{"compound": "V2AlC MAX phase", "space_group": "P63/mmc", "method": "DFT-PBEsol", "V/N [A^3/atom]": 12}
{"compound": "Sr4H4Br3Cl", "space_group": "I4mm, no. 107", "method": "PET-OMAD-S (machine-learned potential)", "formation energy [eV per atom]": -1.5}
{"compound": "wurtzite AlN", "method": "DFT (LDA)", "orientationally averaged effective hole mass (harmonic average) [m0]": 0.700}
{"compound": "B2PSb", "space_group": "P-4m2, no. 115", "system": "external pressure of 8 GPa", "method": "DFT-PBEsol", "V/N [A^3/atom]": 14}
{"compound": "CuAu3", "space_group": "Pm-3m, no. 221", "method": "DFT-PBEsol", "VRH Poisson's ratio": 0.403, "longitudinal acoustic velocity (polycrystalline average) [km s⁻¹]": 3.593, "transverse sound velocity vt of the polycrystalline aggregate [km s⁻¹]": 1.451, "Debye temperature from elastic wave velocities [K]": 195.6}
{"compound": "MoZn3", "space_group": "P63/mmc", "method": "DFT-PBEsol", "phonon-limited basal-plane resistivity at room temperature [μΩ-cm]": 27.92, "c-axis ρe-ph at room temperature [μΩ-cm]": 9.683, "λ": 0.083, "electron MFP at room temperature [nm]": 24.81}
{"compound": "B2 RbCl", "method": "DFT-PBE", "V/N [A^3/atom]": 32, "measured": "RbCl (Fm-3m): volume = 35.60 Å³/atom (diffraction)"}
{"compound": "CoCuAl2", "space_group": "Fm-3m, no. 225", "method": "DFT-r2SCAN", "V/N [A^3/atom]": 12}
{"compound": "B3N2P", "space_group": "I-4m2", "method": "DFT-PBEsol", "a-axis lattice constant [angstrom]": 2.773, "unit cell dimension c [angstrom]": 11.86, "calculated density [g/cc]": 3.329, "average nearest-neighbor distance ⟨dNN⟩ [angstrom]": 1.670, "shortest N–X distance (X in the first shell) [angstrom]": 1.630, "largest N–ligand distance in the first coordination shell [angstrom]": 1.632}
{"compound": "TiTaCu2", "space_group": "P4/mmm", "method": "WC", "mean density of states in a window of roughly ±0.2 eV centred on EF [states/eV per atom]": 1.015, "avg. Fermi velocity vF [10⁵ m/s]": 2.143, "spin polarization ratio near the Fermi energy [%]": -4.39, "maximum spin magnetic moment on a single atom [μ_B]": 0.251}
{"compound": "PtBiSe", "space_group": "P213, no. 198", "method": "rSCAN", "V/N [A^3/atom]": 23}
{"compound": "TaRuRhAl", "space_group": "P4mm, no. 99", "method": "PET-OMat-S (machine-learned potential)", "stiffness matrix element C44 [GPa]": 89.98, "VRH Poisson's ratio": 0.346, "longitudinal acoustic velocity (polycrystalline average) [km s⁻¹]": 5.148, "transverse sound velocity vt of the polycrystalline aggregate [km s⁻¹]": 2.495, "Debye temperature from elastic wave velocities [K]": 339.7}
{"compound": "rock-salt ZrC", "space_group": "Fm-3m, no. 225", "method": "DFT-r2SCAN", "unscreened plasma energy averaged over polarisation directions [eV]": 3.220, "direction-averaged ρλ [10⁻¹⁶ Ω m²]": 32.36, "VRH Poisson's ratio": 0.201, "longitudinal acoustic velocity (polycrystalline average) [km s⁻¹]": 8.382, "transverse sound velocity vt of the polycrystalline aggregate [km s⁻¹]": 5.127, "Debye temperature from elastic wave velocities [K]": 715.5, "measured": "Poisson's ratio = 0.19 (298 K), longitudinal speed of sound = 8.24 km/s (298 K), Debye temperature = 700 K (from elastic constants, per gram-atom of alloy)"}
{"compound": "NiAs-type PtBi", "space_group": "P63/mmc", "method": "DFT-r2SCAN", "mean density of states in a window of roughly ±0.2 eV centred on EF [states/eV per atom]": 0.439, "avg. Fermi velocity vF [10⁵ m/s]": 9.349}
{"compound": "Mg2Si", "space_group": "Fm-3m, no. 225", "method": "B3LYP", "calculated energy gap [eV]": 1.3, "measured": "band gap = 0.77 eV (antifluorite, 0 K, indirect)"}
{"compound": "MoCu2Al", "space_group": "F-43m, no. 216", "method": "WC", "net magnetic moment μ [Bohr magnetons per atom]": 0.1}